{"compound": "BaSrMn2O6", "space_group": "P-6m2", "system": "no spin", "method": "PBE", "volume [Å³ per atom]": 13.0}
{"compound": "Ga4Al4N5P3", "space_group": "Pm", "system": "uniaxial [001] strain of -0.75%", "method": "MACE-MPA-0 (machine-learned potential)", "volume [Å³ per atom]": 14.2}
{"compound": "AgNiZr2F11", "space_group": "C2/m", "method": "PBE+U", "volume [Å³ per atom]": 15.1}
{"compound": "MoRu", "space_group": "P4/mmm", "method": "PBEsol", "volume [Å³ per atom]": 14.3}
{"compound": "Ba2F2ClI", "space_group": "P4mm", "system": "uniaxial [110] strain of +0.5%", "method": "PBEsol", "volume [Å³ per atom]": 26.2}
{"compound": "Sr2TiIrS6", "space_group": "I4/m", "system": "at 6 GPa", "method": "PBE", "volume [Å³ per atom]": 19.6}
{"compound": "Al2PbSnO6", "space_group": "P4/mmm", "method": "PBEsol", "volume [Å³ per atom]": 13.6}
{"compound": "Co6AsP", "space_group": "C2", "system": "-1.5% (010) biaxial strain", "method": "PBEsol", "volume [Å³ per atom]": 10.7}
{"compound": "Au (gold)", "method": "PET-OMAD-S (machine-learned potential)", "volume [Å³ per atom]": 16.9, "observed": "volume = 16.88 Å³/atom (293 K, diffraction)"}
{"compound": "Ni3Ag3Sn2", "space_group": "Pm", "system": "uniaxial [100] strain of -1.6%", "method": "PBEsol", "volume [Å³ per atom]": 15.3}
{"compound": "cubic disilver oxide", "method": "PBEsol+SOC", "volume [Å³ per atom]": 17.4, "observed": "volume = 17.50 Å³/atom (diffraction)"}
{"compound": "CdZnO2", "space_group": "Pmc2_1", "system": "uniaxial [100] strain of +1.5%", "method": "PET-OMat-S (machine-learned potential)", "volume [Å³ per atom]": 14.6}